DFT results

Al2ZrTi (space group P4mm)
functional: DFT-PBEsol
atomic volume: 17.6 A^3/atom

Pb2Cl5F (space group I4mm)
functional: HISS
calculated bandgap energy: 2.26 eV

palmierite-type Sr3V2O8
functional: DFT-HSE06
ρ: 4.459 g/cm3
average nearest-neighbor distance: 1.873 Å
a: 5.635 Å
unit cell dimension c: 20.02 Å
average nearest-neighbor distance around Sr (CN = 6): 2.646 Å
experiment: a = 5.62, c = 20.113 Å (powder, 295 K, X-ray diffraction)

Nb3Mo5 (space group P4mm)
functional: DFT-r2SCAN
ρ: 9.575 g/cm3
average nearest-neighbor distance: 2.748 Å
a: 3.194 Å
unit cell dimension c: 12.89 Å
Nb-site bond distance averaged over the first neighbor shell: 2.944 Å

BaSi6N8O (space group Imm2, orthorhombic), under 9 GPa pressure
functional: DFT-PBEsol
remark: without LO-TO splitting
highest phonon wavenumber at q = 0 (without LO–TO splitting): 1161 cm-1

Hg4Zn2S3Se3 (space group P3m1), -1.5% biaxial strain in the (0001) plane
functional: DFT-r2SCAN
atomic volume: 25.0 A^3/atom

Mg6TiO8 (space group Fm-3m, cubic), ε_[001] = -0.75%, uniaxial
functional: DFT-PBEsol
remark: without LO-TO splitting
highest phonon wavenumber at q = 0 (without LO–TO splitting): 651 cm-1

NiAs-type MgTe (space group P63/mmc, hexagonal), biaxially strained by +1.5% in the (0001) plane
functional: PET-MAD-S 1.6 (machine-learned potential)
strain energy: 4.074 meV/atom
average of the two in-plane principal stresses (tension taken as positive): 1.624 GPa